Simulation summary

With HSE06 + SOC, we obtain for electron carriers in disodium hydrogen phosphate (#14) a max. power factor/τ (T = 300 K) of 3.0 ×10¹⁰ W/(m K² s), a max. power factor/τ (T = 600 K) of 8.3 ×10¹⁰ W/(m K² s) and a max. power factor/τ (T = 900 K) of 15 ×10¹⁰ W/(m K² s). With r²SCAN+U, we obtain for La4Ni3O10 (I4/mmm) a V/N of 12.2 A^3/atom. When La4Ni3O10 (Cmce) is measured, the volume is 12.16 Å³/atom (diffraction). With r²SCAN+rVV10 and r²SCAN, we obtain for tin diselenide (#122) (remark: signs depend on the cell's orientation) a piezoelectric constant d14 of 0.0 pC/N and a piezoelectric constant d36 of 15.9 pC/N. With HSE06 + SOC, we obtain for BaScSe2F (#123) an intrinsic carrier concentration at 900 K of 5.4e+14 cm⁻³.